When HfYNO2 (space group I212121) is calculated with HSE06 hybrid DFT, the theoretical E_gap is 3.6 eV.

When NbNaS2 (space group P63/mmc) (on the lattice of NaNbSe2) is calculated with HSE06@PBE, the theoretical E_gap is 0.6 eV.

We ran LDA+U on LiSmS2 (space group R-3m) and found that its theoretical E_gap is 0.0 eV.

We ran HSE06 hybrid DFT on PdCo4Ni (space group P2/m) and found that its theoretical E_gap is 0.0 eV.

We ran HSE12s on Ir4YMg (space group F-43m) and found that its theoretical E_gap is 0.0 eV.

We ran HSE06 hybrid DFT on ZnRu3 (space group P-6m2) (+2% biaxial strain in the (10-10) plane) and found that its theoretical E_gap is 0.0 eV.

When Sc2Te3 (space group C2/c) is calculated with HISS+SOC, the theoretical E_gap is 0.6 eV.

When Na2LiTlI4 (space group Cmmm) (+1% biaxial strain in the (010) plane) is calculated with RS-DDH, the theoretical E_gap is 4.3 eV.

When RbK2TlI4 (space group P2/m) is calculated with rSCAN, the theoretical E_gap is 3.8 eV.

When RhPtMnHf (space group F-43m) is calculated with OFR2, the theoretical E_gap is 0.0 eV.

We ran r²SCAN+rVV10 on SnBe2SiAs4 (space group I-4) (+1.6% biaxial strain in the (110) plane, other dimensions held) and found that its theoretical E_gap is 0.9 eV.

We ran HSE06 hybrid DFT on ordered Ge0.25Si0.75 (space group R3m) (+0.8% biaxial strain in the (0001) plane) and found that its theoretical E_gap is 1.1 eV.

When BaY2O4 (space group Fd-3m) is calculated with HSE06 hybrid DFT, the theoretical E_gap is 4.9 eV.

When SbAl3As4 (space group P3m1) is calculated with rev-vdW-DF2, the theoretical E_gap is 0.0 eV.

We ran HSE03 on rock-salt ZnSe (+3% biaxial strain in the (001) plane, other dimensions held) and found that its theoretical E_gap is 0.0 eV. In experiments on unstrained ZnSe (cubic, F-43m), the band gap is 2.8 eV.

When rock-salt ScN (space group Fm-3m) (+3% biaxial strain in the (110) plane, other dimensions held) is calculated with DFT (PBEsol), the theoretical E_gap is 0.0 eV. In the lab, unstrained ScN (Fm-3m) shows a band gap of 0.9 eV.

We ran DFT-LDA on RhMo2Ti3 (space group P4/mmm) and found that its theoretical E_gap is 0.0 eV.

We ran DFT (PBEsol) on ordered TaSi0.5Ge0.5 (space group P2/m) and found that its theoretical E_gap is 0.0 eV.

When ordered In0.5Ga0.5N (space group I-42d) (+1% biaxial strain in the (001) plane, other dimensions held) is calculated with HLE16, the theoretical E_gap is 1.1 eV. In experiments on In0.5Ga0.5N (alloy, wurtzite, P63mc), the band gap is 1.75 eV (film, 295 K, optical absorption).

We ran HSE06 hybrid DFT on Ga2MgO4 (space group R3m) and found that its theoretical E_gap is 4.4 eV.

When Be4HgS5 (space group I-4m2) is calculated with PBE0, the theoretical E_gap is 3.9 eV.

We ran PBEsol+D3 on InAg2BS4 (space group I-4) (+3% biaxial strain in the (001) plane, other dimensions held) and found that its theoretical E_gap is 0.8 eV.

When TaNa3S2Se2 (space group Fmm2) is calculated with HSE06 hybrid DFT, the theoretical E_gap is 2.7 eV.

When Co2LaGeSi (space group I4mm) is calculated with HSE12s, the theoretical E_gap is 0.0 eV.